DFT results

[HSE06] delta-K3AlF6: theoretical bandgap energy = 8.55 eV
[PBE] LaMg4Pt2 [P42/mnm]: theoretical bandgap energy = 0.00 eV
[HSE06] FeOCl-type TiOCl [Pmmn, No. 59]: theoretical bandgap energy = 2.37 eV; vs experiment: band gap 2.0 eV (orthorhombic FeOCl type, optical spectroscopy)
[HSE06] Na2ZrGe2O7 [P-1, No. 2]: theoretical bandgap energy = 5.76 eV
[HSE06] Ba2LaCuSe4 [Cmc2_1, No. 36]: theoretical bandgap energy = 1.94 eV
[HSE06] LaSnF7 [Pmmn, No. 59]: theoretical bandgap energy = 7.04 eV
[DD-r2SCANH] elpasolite K2NaAlF6: theoretical bandgap energy = 13.81 eV
[r2SCAN+rVV10] Gd2Cl3 [C2/m, No. 12]: theoretical bandgap energy = 0.66 eV; vs experiment: band gap 0.85 eV (from slope of log resistivity vs 1/T, resistivity versus temperature)
[r2SCANh] InHfTaO6 [P-1, No. 2]: theoretical bandgap energy = 4.81 eV
[HSE06] K2PdBr4 [P4/mmm, No. 123]: theoretical bandgap energy = 2.46 eV; vs experiment: optical gap 1.82 eV (single crystal, 8 K, optical absorption)
[PBE] Cs3AcBr6 [P2_1/c, No. 14]: theoretical bandgap energy = 4.43 eV
[r2SCANh] Sr2CaWO6 [Fm-3m]: theoretical bandgap energy = 4.11 eV; vs experiment: Sr2CaWO6 (double perovskite, P21/c): band gap 3.51 eV (powder, optical gap quoted from earlier work)
[HSE06] Ba2AuI5 [C2/m]: theoretical bandgap energy = 4.06 eV
[HSE06] Cs2TlBiI6 [Fm-3m, No. 225]: theoretical bandgap energy = 1.71 eV
[HSE06] Mg2SnF6 [P-31m, No. 162]: theoretical bandgap energy = 5.49 eV
[HSE06] KNa3P6 [Fmm2]: theoretical bandgap energy = 0.83 eV
[r2SCAN+U] LiMn3O6 [P2/m, No. 10]: theoretical bandgap energy = 1.10 eV
[r2SCAN+rVV10] Na(HF)2F·H2O [C222_1, No. 20]: theoretical bandgap energy = 6.57 eV
[r2SCAN] Ba2Ag3O4Br2 [I4/mmm, No. 139]: theoretical bandgap energy = 0.00 eV
[HSE06] BaInI3 [R3c, No. 161]: theoretical bandgap energy = 3.34 eV
[HSE06+D3] CNCl [Pmmn, No. 59]: theoretical bandgap energy = 7.39 eV
[HSE06] YAgSe2 [P2_12_12_1, No. 19]: theoretical bandgap energy = 1.99 eV
[PBE] LaCoPd4 [P4/mmm, No. 123]: theoretical bandgap energy = 0.00 eV
[r2SCAN] V4SiSb2 [I4/mcm, No. 140]: theoretical bandgap energy = 0.00 eV
[HSE06] K2PdCl2F2 [Cmmm, No. 65]: theoretical bandgap energy = 3.13 eV
[HSE06] K2PoO3 [P31m]: theoretical bandgap energy = 4.64 eV
[PBE] TaP [P-6m2, No. 187]: theoretical bandgap energy = 0.00 eV; vs experiment: TaP (I41md): band gap 0 eV (metallic, no gap)
[r2SCAN+U] Ac2FeCrO6 [R-3, No. 148]: theoretical bandgap energy = 2.14 eV
[HSE06] KCaCl3 [R-3]: theoretical bandgap energy = 6.99 eV
[HSE06] Li2Mo3N2S4 [Cm]: theoretical bandgap energy = 1.40 eV
[DD-r2SCANH with spin-orbit coupling] Lu2Th2O7 [Fd-3m, No. 227]: theoretical bandgap energy = 4.69 eV
[PBE] Hf3W2Si3 [P6_3/mcm, No. 193]: theoretical bandgap energy = 0.00 eV